{"formula": "otavite (CdCO3)", "sg": "R-3c", "xc": "GGA-PBEsol", "formation enthalpy [eV per atom]": -1.41, "experiment": "formation enthalpy = -750.6 kJ/mol"}
{"formula": "alpha-MnS", "sg": "Fm-3m", "xc": "GGA-PBE", "remark": "in its own antiferromagnetic order", "magnetization M [μB per atom]": 0.00}
{"formula": "trirutile CoSb₂O₆", "xc": "rev-vdW-DF2", "average volume per atom [Å³ per atom]": 11.6, "experiment": "volume = 11.14 Å³/atom (diffraction)"}
{"formula": "Ba3NiTa2O9", "sg": "P-3m1", "xc": "RPBE", "unit-cell parameter a [Å]": 5.857, "cell parameter along the c axis [Å]": 7.206, "experiment": "a = 5.755, c = 7.075 Å (1:2 ordered hexagonal perovskite)"}
{"formula": "orthorhombic BaZnF₄ (barium zinc fluoride)", "sg": "Cmc2₁", "xc": "HSE06+D3", "theoretical direct gap E_g^dir [eV]": 7.22}
{"formula": "cubic ZnCr₂O₄ (zinc chromium oxide)", "sg": "Fd3̄m", "xc": "HSEsol", "static dielectric constant": 9.0}
{"formula": "tetragonal Gd₂CuO₄ (gadolinium copper oxide)", "sg": "I4/mmm", "xc": "r²SCANh", "theoretical direct gap E_g^dir [eV]": 2.35}
{"formula": "orthorhombic Cs₂Ba₃(P₂O₇)₂", "sg": "P2₁2₁2₁", "xc": "vdW-DF2", "theoretical electronic band gap [eV]": 4.44}